Task: estimate the HSE result for La2YGa2Al3O12 in I41/acd.
Answer: theoretical E_g^dir 5.48 eV and theoretical band gap including spin-orbit coupling 5.47 eV

Task: estimate the r²SCAN+U+rVV10 result for MgTiCl6 in P-31m.
Answer: theoretical E_g^dir 2.18 eV

Q: What does HSEsol give for InAl3N4 in Pmn21?
A: The theoretical E_g^dir is 4.04 eV, the theoretical band gap including spin-orbit coupling is 4.04 eV, the mass per unit volume is 4.63 g/cm³ and the decomposition energy ΔE_d (compound minus competing phases) is 19 meV per atom.

Q: What does HSE give for tellurium dioxide (TeO2) in Pnma?
A: The theoretical E_g^dir is 4.43 eV.
Experimentally, TeO2 (alpha-TeO2 (paratellurite), P41212) has a smallest direct gap of 3.79 eV (powder, diffuse reflectance spectroscopy).

Q: What does r²SCAN give for CuPN2 in I-42d?
A: The theoretical E_g^dir is 2.38 eV.

Q: What does HSE give for NaInBiSb3 in Pnma?
A: The theoretical E_g^dir is 0.67 eV.

Q: What does HSE give for SnGe3B12 in Ima2?
A: The theoretical E_g^dir is 2.16 eV and the mass per unit volume is 4.40 g/cm³.

Q: What does HSE give for Cs2HgGe in Cmcm?
A: The theoretical E_g^dir is 0.62 eV and the theoretical band gap including spin-orbit coupling is 0.60 eV.

Q: What does HSE give for PbBiHfO4Cl in P21/c?
A: The theoretical E_g^dir is 1.42 eV.

Q: What does HSE give for PdIn2GeS4 in P1?
A: The theoretical E_g^dir is 1.75 eV.

Task: estimate the HSE result for BeSi4O9 in Cccm.
Answer: theoretical E_g^dir 6.93 eV, mass per unit volume 2.68 g/cm³ and decomposition energy ΔE_d (compound minus competing phases) 109 meV per atom

Q: What does HSE give for Co3CrO6 in R3?
A: The theoretical E_g^dir is 3.20 eV.

Q: What does HSE give for CsBaBiUO7 in Imma?
A: The theoretical E_g^dir is 2.67 eV, the mass per unit volume is 7.26 g/cm³ and the decomposition energy ΔE_d (compound minus competing phases) is 16 meV per atom.

Q: What does r²SCANh give for NiO2 in Fd-3m?
A: The theoretical E_g^dir is 2.61 eV, the mass per unit volume is 5.09 g/cm³ and the decomposition energy ΔE_d (compound minus competing phases) is 161 meV per atom.

Task: estimate the HSE result for Na4(CN)2(CN2) in I-42d.
Answer: theoretical E_g^dir 4.93 eV

Q: What does HSE give for β-selenium(IV) oxide in Pmc21?
A: The theoretical E_g^dir is 5.45 eV and the theoretical band gap including spin-orbit coupling is 5.17 eV.

Task: estimate the HSE result for Al2SnTe4 in I4.
Answer: theoretical E_g^dir 1.73 eV and theoretical band gap including spin-orbit coupling 1.62 eV

Task: estimate the HSE result for iron tetrafluoride (FeF4) in I41md.
Answer: theoretical E_g^dir 3.74 eV, mass per unit volume 3.42 g/cm³ and decomposition energy ΔE_d (compound minus competing phases) 98 meV per atom

Q: What does HSE give for Cs2PdC2 in P-3m1?
A: The theoretical E_g^dir is 2.61 eV.

Task: estimate the HSE result for Zr3SnO8 in P2.
Answer: theoretical E_g^dir 5.36 eV, mass per unit volume 5.88 g/cm³ and decomposition energy ΔE_d (compound minus competing phases) 42 meV per atom

Task: estimate the HSE result for Ba11SnSiAs8 in Iba2.
Answer: theoretical E_g^dir 0.92 eV

Q: What does HSE give for IrAlSi6 in R-3?
A: The theoretical E_g^dir is 1.45 eV.

Q: What does HSE give for Sc2(CHN2)(CH2O2N)(OH)2F2 in P1?
A: The theoretical E_g^dir is 5.06 eV and the mass per unit volume is 2.15 g/cm³.

Q: What does r²SCAN give for Cs4MgBi2 in R-3m?
A: The theoretical E_g^dir is 0.84 eV.

Task: estimate the HSE result for BeAl2SnP4 in I-4.
Answer: theoretical E_g^dir 2.16 eV and theoretical band gap including spin-orbit coupling 1.88 eV

Task: estimate the HSE result for PdBr2 in Pnnm.
Answer: theoretical E_g^dir 2.32 eV

Q: What does r²SCANh give for Cs7Lu3Ga4HfO16 in P-4?
A: The theoretical E_g^dir is 4.76 eV, the mass per unit volume is 5.62 g/cm³ and the decomposition energy ΔE_d (compound minus competing phases) is 70 meV per atom.

Task: estimate the r²SCANh result for Li2In2AlGe2As in Imm2.
Answer: theoretical E_g^dir 0.89 eV, mass per unit volume 4.75 g/cm³ and decomposition energy ΔE_d (compound minus competing phases) 53 meV per atom

Task: estimate the HSEsol result for ZrIrSb in F-43m.
Answer: theoretical E_g^dir 2.72 eV, mass per unit volume 10.97 g/cm³ and decomposition energy ΔE_d (compound minus competing phases) -362 meV per atom
Measurements on it find a smallest direct gap of 1.9 eV (powder, diffuse reflectance).

Q: What does HSE give for HfTi2O6 in P42/mnm?
A: The theoretical E_g^dir is 3.85 eV and the theoretical band gap including spin-orbit coupling is 3.73 eV.

Q: What does HSE give for GdTaO3 in P21?
A: The theoretical E_g^dir is 2.43 eV and the theoretical band gap including spin-orbit coupling is 2.33 eV.

Q: What does HSE give for tantalum(V) oxybromide (TaOBr3) in P21/m?
A: The theoretical E_g^dir is 3.54 eV.